DFT results

tetragonal Ge₂Si (#139) was studied in rev-vdW-DF2, where its formation energy equals 0.42 eV per atom.
Within r²SCAN, hexagonal PbSrHf₂O₆ (#187) is found to have a formation energy of -2.82 eV per atom.
monoclinic TaNbMo₃ (#8) was studied in PW91 (remark: doubtful: it includes the strain energy of another functional's geometry), where its formation energy equals -0.11 eV per atom.
Within GGA-PBE, Pt3Cd3Ga2 (Pmm2) is found to have a formation energy of -0.26 eV per atom.
Within PBE+D3(BJ), Mo2S3Se (Pm) is found to have a formation energy of -0.93 eV per atom.
Experiment gives LiI (cubic, Fm-3m) a formation enthalpy of -271 kJ/mol. Within GGA-PBEsol, LiI (P63mc) is found to have a formation energy of -1.37 eV per atom.
trigonal ZrSi₃C₂Ge₂ (#156) was studied in GGA-PBEsol (remark: doubtful: it includes the strain energy of another functional's geometry), where its formation energy equals 0.04 eV per atom.
In the lab, Pt2Si (I4/mmm) shows a formation enthalpy of -213 kJ/mol (298 K). Within MACE-MPA-0 (machine-learned potential), hexagonal diplatinum silicide (Pt₂Si) (#189) is found to have a formation energy of -0.62 eV per atom.
Within PBE+U, tetragonal K₄CuFeF₈ (#123) is found to have a formation energy of -2.71 eV per atom.
Within GGA-PBE, orthorhombic CoFe (#65) is found to have a formation energy of -0.01 eV per atom.
Within MACE-MPA-0 (machine-learned potential), PdNiSi2 (Pm) is found to have a formation energy of -0.51 eV per atom.
Within LAK, rhombohedral Sc₂In₂AlN₅ (#160) (remark: doubtful: it includes the strain energy of another functional's geometry) is found to have a formation energy of -1.00 eV per atom.
trigonal InAl₂As₃ (#156) was studied in PET-OMat-S (machine-learned potential), where its formation energy equals -0.37 eV per atom.
Within DFT-LDA, tetragonal Hf₂Rh₃Pt₃B₂ (#99) (remark: doubtful: it includes the strain energy of another functional's geometry) is found to have a formation energy of -0.64 eV per atom.
Within r²SCAN, CdBe4S3Se2 (R3m) is found to have a formation energy of -0.97 eV per atom.
Within GGA-PBE, LuMnSi2 (Pnma) is found to have a formation energy of -0.51 eV per atom.
hexagonal NaMgP (#186) was studied in DFT-LDA, where its formation energy equals -0.47 eV per atom.
Within WC, tetragonal La₂FeAlO₆ (#123) (remark: doubtful: it includes the strain energy of another functional's geometry) is found to have a formation energy of -2.89 eV per atom.
Within optB88-vdW, Ga2AlB3N6 (Amm2) (remark: doubtful: it includes the strain energy of another functional's geometry) is found to have a formation energy of -0.67 eV per atom.
orthorhombic CaCuOS (#63) was studied in revTPSS (remark: doubtful: it includes the strain energy of another functional's geometry), where its formation energy equals -1.36 eV per atom.
Within MACE-MPA-0 (machine-learned potential), monoclinic MgCd₃Zn₄O₈ (#8) is found to have a formation energy of -1.54 eV per atom.
Within GGA-PBE, hexagonal Na₆CrP₄ (#186) is found to have a formation energy of -0.36 eV per atom.
Within r²SCAN, orthorhombic Ag₃Cu₃Sn₂ (#25) is found to have a formation energy of 0.10 eV per atom.
Experimentally, PbSe (Fm-3m) has a formation enthalpy of -99.2 kJ/mol (give or take 0.031, by oxide-melt solution calorimetry). Within PET-MAD-S 1.6 (machine-learned potential), PbSe (Cmcm) (remark: doubtful: it includes the strain energy of another functional's geometry) is found to have a formation energy of -0.64 eV per atom.
SrGa2Al2 (Imm2) was studied in GGA-PBE, where its formation energy equals -0.33 eV per atom.
tetragonal Mn₆Ni₂CN (#123) was studied in GGA-PBE, where its formation energy equals -0.07 eV per atom.
Within PBE+D3(BJ), TaW2ReSe8 (Pmm2) is found to have a formation energy of -0.52 eV per atom.
Within r2SCAN+rVV10, MgHgI4 (P-4m2) is found to have a formation energy of -1.01 eV per atom.
rhombohedral As₂AlN₃ (#146) was studied in PET-OMat-S (machine-learned potential), where its formation energy equals 0.21 eV per atom.
tetragonal YPdAlO₄ (#107) was studied in GGA-PBE, where its formation energy equals -2.02 eV per atom.
tetragonal SnSi₄C₅ (#119) was studied in DFT-LDA (remark: doubtful: it includes the strain energy of another functional's geometry), where its formation energy equals 0.02 eV per atom.
Experimentally, Nb2O5 (phase not stated) has a formation enthalpy of -1940 kJ/mol (298 K). Nb2O5 (Pbam) was studied in SevenNet-l3i5 (machine-learned potential) (remark: doubtful: it relaxed to a cell whose proportions differ from the given one's by over 8%), where its formation energy equals -2.48 eV per atom.